Calculated properties

Compound	Space group	Case	Theory	Computed electronic band gap [eV]	lab value
rhombohedral WSeTe	R3m	-	GGA-PBEsol	0.67	-
trigonal HgMg2SeTe2	P3m1	-1.2% isotropic strain within the (0001) plane	PBE+D3(BJ)	0.59	-
Janus SnSSe	P3m1	+2.4% biaxial strain in (0001), no Poisson relaxation	GW (G₀W₀@PBE)	1.31	SnSSe (alloy, P-3m1): band gap = 1.59 eV (nanostructure, diffuse reflectance)
tetragonal Ba2TiSnO6 (barium titanium tin oxide)	P4/mmm	-2% isotropic strain within the (001) plane	GGA-PBE	2.35	-